Computed values

molybdenum thallium telluride (Mo3TlTe3) (space group No. 176), -0.5% (10-10) biaxial strain / SevenNet-l3i5 (machine-learned potential) / volume per atom: 27 Å³/atom; vs observed: unstrained Mo3TlTe3 (P63/m): volume 25.20 Å³/atom (diffraction)
V2O5 (space group Cmcm) / rev-vdW-DF2 / volume per atom: 15 Å³/atom; vs observed: V2O5 (Pmmn): volume 12.65 Å³/atom (diffraction)
sodium lanthanum oxide (space group No. 166) / SevenNet-0+D3(BJ) (machine-learned potential) / volume per atom: 16 Å³/atom
WMoN2 (space group P3m1), +1% biaxial strain in the (10-10) plane / DFT (PBE) / volume per atom: 12 Å³/atom
FeB-type YPt, +2.4% strain applied along the [001] axis / DFT (r2SCAN) / volume per atom: 22 Å³/atom
calcium hexaboride (space group No. 221), -2.25% strain applied along the [001] axis / DFT (r2SCAN) / volume per atom: 10 Å³/atom; vs observed: unstrained CaB6 (Pm-3m): volume 10.17 Å³/atom (diffraction)
indium gallium aluminum arsenide (InGa2Al2As5) (space group No. 160) / DFT (PBEsol) / volume per atom: 24 Å³/atom
SiGe (space group No. 15) / Tersoff (force field) / volume per atom: 21 Å³/atom
calcium iron molybdenum arsenide (Ca2FeMoAs4) (space group No. 115), P = 6 GPa / DFT (r2SCAN) / volume per atom: 19 Å³/atom
platinum nickel silicide (PtNi5Si3) (space group No. 38), +2.4% (001) biaxial strain / DFT (r2SCAN) (remark: doubtful: it relaxed to a cell whose proportions differ from the given one's by over 8%) / volume per atom: 12 Å³/atom
fluorite-type platinum dialuminide, +2% (001) biaxial strain / RPBE / volume per atom: 18 Å³/atom; vs observed: unstrained PtAl2 (Fm-3m): volume 17.20 Å³/atom (diffraction)
L12 Pt3In (space group No. 221) / DFT (PBE) / volume per atom: 17 Å³/atom; vs observed: volume 15.86 Å³/atom (diffraction)